Computed values

TaCo2Ga (No. 225), -1.2% biaxial strain parallel to (001) by DFT (LDA) -> magnetic moment 0.34 μB per atom
c-Hf3N4, ε_[110] = +3%, uniaxial by HISS -> volume 10.8 Å³ per atom; vs measured: unstrained Hf3N4 (I-43d): volume 10.75 Å³/atom (diffraction)
Ta3WNi2 (No. 42) by DFT-PBEsol -> volume 14.9 Å³ per atom
inverse perovskite K3AuO by DFT-r2SCAN -> volume 28.6 Å³ per atom; vs measured: volume 28.78 Å³/atom (diffraction)
Al3PAs2 (No. 156) by DFT-PBEsol -> bulk modulus 77 GPa
elpasolite Cs2KInF6 by OFR2 -> volume 19.4 Å³ per atom
Ba3Hf2O7 (I4/mmm), -1.5% biaxial strain in the (100) plane by DFT-r2SCAN -> lowest optical phonon at the zone centre (negative if imaginary) 64.65 cm⁻¹, mean electronic relative permittivity 4.186, long-wavelength refractive index (mean over directions) 2.046
YScCuAg (No. 99) by PET-MAD-S 1.6 (machine-learned potential) -> bulk modulus 72 GPa
LaPtGaN (No. 129) by DFT-r2SCAN -> lattice constant a 3.973 Å, lattice constant c 8.944 Å, density 9.828 g/cm³, mean distance to the nearest neighbour 2.171 Å
Cs3LaY2S6 (No. 8) by DFT-PBEsol (remark: doubtful) -> hole mass (harmonic mean over directions) 0.794 m_e
Ta2Ru3 (No. 139) by DFT-r2SCAN -> density 14.15 g/cm³, mean distance to the nearest neighbour 2.624 Å, lattice constant a 3.163 Å, lattice constant c 15.60 Å, mean distance from the Ta site to its 8 nearest neighbours 2.682 Å
InSbO3 (R3m) by DFT-r2SCAN -> lowest optical phonon at the zone centre (negative if imaginary) 157.0 cm⁻¹, mean electronic relative permittivity 4.095, long-wavelength refractive index (mean over directions) 2.024, birefringence (extraordinary less ordinary index) -0.067
CrNi2Ag (P4/mmm) by r2SCAN+rVV10 -> density of states within about 0.2 eV of the Fermi level 0.812 states/eV per atom, mean Fermi velocity 3.233 10⁵ m/s
Cu2HgPbS4 (I-42m), +2% biaxial strain in the (001) plane by DFT-PBEsol -> volume 21.9 Å³ per atom
Hf2Mo2C3N (No. 47) by PET-OMat-S (machine-learned potential) -> lowest optical phonon at the zone centre (negative if imaginary) 50.57 cm⁻¹
CrB-type YSi (No. 63), +3% biaxial strain parallel to (100) by DFT-HSE06 (remark: without LO-TO splitting) -> highest zone-center phonon 305 cm⁻¹
CsK2I3 (P-3m1) by DFT-r2SCAN -> hole mass (harmonic mean over directions) 1.362 m_e
fct CoPt, ε_[110] = +2.4%, uniaxial by LAK -> magnetic moment 1.24 μB per atom; vs measured: unstrained CoPt (P4/mmm): net moment 1.2 μB/atom
RbLi2YCl6 (R-3), at 6 GPa by SG4 (remark: without LO-TO splitting) -> highest zone-center phonon 384 cm⁻¹
Rb3MoO3F3 (No. 146) by MVS -> electron effective mass 3.30 electron masses
WMoRhPt (No. 47) by DFT-r2SCAN -> phonon-limited resistivity at 300 K 16.1 μΩ cm
ZrAg5 (No. 65), at the lattice parameters of ZrPd5 by DFT-PBEsol -> density of states within about 0.2 eV of the Fermi level 0.677 states/eV per atom
Tl2GeClBr3 (No. 71) by DFT-r2SCAN -> lowest optical phonon at the zone centre (negative if imaginary) -112.0 cm⁻¹
Ca2MnAg3Ge4 (No. 21) by DFT-r2SCAN -> density of states within about 0.4 eV of the Fermi level 0.321 states/eV per atom, spin polarisation near the Fermi level -1.01 %, largest spin moment on one atom 3.927 μB, energy of mixing from CaAg2Ge2 and CaMn2Ge2 in the I4/mmm structure -10.24 meV/atom